DFT results

We ran DFT-PBEsol on FeAl2O4 (Fd-3m) (remark: doubtful: the average over energy may be far from the value at the Fermi level itself, and can even change the other way) and found that its density of states within about 0.4 eV of the Fermi level is 0.395 states/eV per atom.
We ran PW91 on NiFe (Pm-3m) (on the lattice of NiZn) and found that its density of states within about 0.2 eV of the Fermi level is 1.563 states/eV per atom, its mean Fermi velocity is 2.727 10⁵ m/s, its spin polarisation near the Fermi level is -77.99 % and its largest spin moment on one atom is 2.801 μB. In experiments on unstrained Fe0.5Ni0.5 (alloy, Fm-3m), the ordered moment is 2.6 μB (for Fe, neutron diffraction and magnetometry).
When thortveitite (scandium disilicate) (C2/m) (biaxially strained by -2% in the (001) plane) is calculated with DFT-PBEsol, the longest distance from Si to its first shell of neighbours is 1.642 Å and the strain normal to the (001) plane is 2.060 %.
We ran DFT-PBEsol on AuCrO2 (C2/m) and found that its density is 10.07 g/cm³, its mean distance to the nearest neighbour is 2.004 Å, its lattice constant a is 5.007 Å, its lattice constant b is 2.975 Å, its lattice constant c is 6.416 Å and its β of the conventional cell is 104.2 °.
When GeNiPd2Pt2 (Pmmm) is calculated with SevenNet-l3i5 (machine-learned potential) (remark: without LO-TO splitting), the highest zone-center phonon frequency is 253 cm-1.
When MgCoO2 (Pmc21) (-2.25% biaxial strain in the (001) plane) is calculated with r²SCAN0, the largest spin moment on one atom is 2.669 μB.
We ran revPBE on GaInMgO4 (R3m) and found that its calculated band gap is 2.22 eV.
When anatase titanium dioxide (biaxially strained by -1% in the (001) plane) is calculated with PET-OMat-S (machine-learned potential), the lowest optical phonon at the zone centre (negative if imaginary) is 121.2 cm⁻¹.
We ran DFT-PBE on zinc phosphide (Pn-3m) and found that its volume is 18.7 Å³/atom. Measurements on Zn3P2 (P42/nmc) find a volume of 18.59 Å³/atom (diffraction).
When Ti2Nb3N5 (P-6m2) (+1.6% biaxial strain in the (0001) plane) is calculated with DFT-PBE, the volume is 10.8 Å³/atom.
When Ni12HgAl3 (P4/mmm) is calculated with PET-OMat-S (machine-learned potential), the lowest optical phonon at the zone centre (negative if imaginary) is 69.26 cm⁻¹.
When lanthanum lutetium oxide (P3m1) (+1% axial strain in the [0001] direction) is calculated with DFT-PBEsol, the calculated smallest direct gap is 4.340 eV. Experiment gives LaLuO3 (Pnma) an optical gap of 5.6 eV (at an unstated temperature, on a single crystal).
When a nanosheet of MoTe4W is calculated with DFT-PBEsol, the density of states within about 0.2 eV of the Fermi level is 0.175 states/eV per atom.
When Pb4HgSnTe6 (P-3m1) is calculated with r²SCAN+rVV10 (remark: doubtful: the gap is so narrow that the bands may be crossed or inverted), the calculated smallest direct gap is 0.709 eV.
When NiTe2Zr6 (P-62m) (-2.4% (10-10) biaxial strain, out-of-plane dimension fixed) is calculated with DFT (LDA), the mean distance to the nearest neighbour is 2.725 Å, the shortest distance from Ni to its first shell of neighbours is 2.524 Å and the longest distance from Ni to its first shell of neighbours is 2.539 Å.
When a sheet of InGa5Te5Se (+0.75% biaxial strain in its plane) is calculated with DFT-PBE (remark: doubtful), the ionization energy is 5.31 eV.
When LiS2Sc (R-3m) (biaxially strained by -3% in the (0001) plane) is calculated with PET-OMAD-S+D3(BJ) (machine-learned potential), the lowest optical phonon at the zone centre (negative if imaginary) is 223.6 cm⁻¹.
When AlAsIn2Sb2 (I-4m2) is calculated with optB88-vdW, the elastic constant C44 is 29.71 GPa, the Poisson's ratio (Hill average) is 0.278, the Vickers hardness (empirical estimate) is 3.445 GPa, the longitudinal speed of sound in a polycrystal is 3.881 km/s, the transverse speed of sound in a polycrystal is 2.151 km/s and the elastic Debye temperature is 224.1 K.
When ilmenite lithium niobate (at 12 GPa) is calculated with HSE06@PBE, the calculated smallest direct gap is 5.805 eV. In experiments on LiNbO3 (R3c) at ambient pressure, the smallest direct gap is 4.0 eV (single crystal, 298 K, direct transition).
When Br2Cs2I4Sn (Imm2) (-1.6% axial strain in the [001] direction) is calculated with PET-OMAD-S (machine-learned potential), the energy relative to the unstrained cell is 0.531 meV/atom and the uniaxial stress, positive in tension is -0.276 GPa.
When MoO3 (Cmcm) is calculated with GLLB-SC, the calculated band gap is 1.34 eV. When MoO3 (Pnma) is measured, the band gap is 2.9 eV (crystalline).
We ran DFT-PBEsol on Mn2NiZn (P4/mmm) and found that its elastic constant C12 is 20.55 GPa, its elastic constant C13 is 132.9 GPa, its elastic constant C33 is 186.6 GPa, its elastic constant C44 is 117.5 GPa, its largest spin moment on one atom is 3.099 μB and its Poisson's ratio (Hill average) is 0.312.
We ran HSE06@PBE on MgO2Zn (P3m1) (at 10 GPa) and found that its calculated band gap is 3.45 eV. When Mg0.5Zn0.5O (alloy) is measured, the band gap is 4.5 eV (film, metastable solid solution).
When monoclinic sodium hydroxide (P21/m) is calculated with HSE06@PBE, the calculated band gap is 4.86 eV.